Calculated properties

| formula | symmetry | case | method | atomic volume [Å³/atom] | measured |
|---|---|---|---|---|---|
| Pt2Te | P63/mmc | - | PET-OMat-S (machine-learned potential) | 19.9 | - |
| stannite-type Cu2ZnGeTe4 | - | uniaxial strain ε = -0.75% along [100] | HISS | 27.1 | - |
| SrRuTeO6 | P312 | - | r²SCAN | 14.2 | - |
| Ge | Cmcm | - | PBEsol | 24.6 | Ge (Fd-3m): volume 22.64 Å³/atom (298 K, diffraction) |
| tetragonal zircon BiVO4 | I41/amd | - | PET-OMAD-S (machine-learned potential) | 14.2 | volume 14.63 Å³/atom (diffraction) |
| Ti3N4 | R-3m | - | PBEsol | 9.7 | - |
| YPdAs | F-43m | - | rSCAN | 21.3 | - |
| tetragonal perovskite BaTiO3 | - | - | r²SCAN | 13.0 | volume 12.86 Å³/atom (diffraction) |
| VSiGe | P3212 | - | HSE06 | 13.3 | - |
| Mg3Rh2PtIn3 | P-62m | - | mBEEF | 17.4 | - |
| V3B4 | Immm | - | r2SCAN+rVV10+SOC | 8.4 | volume 8.62 Å³/atom (295 K, diffraction) |
| stannite Cu2HgSnS4 | - | (001) biaxial strain, ε = +0.75% | r2SCAN+SOC | 21.4 | - |
| MgSc2HfO6 | R-3 | - | r2SCAN+D3(BJ)-ATM | 12.0 | - |
| Sc3Au2Zn3 | P-62m | - | PET-OMAD-S (machine-learned potential) | 18.3 | - |
| YAg5As | P4/mmm | - | PBEsol | 19.7 | - |
| SrCa2LaRh | P4/mmm | - | HSE06 | 37.5 | - |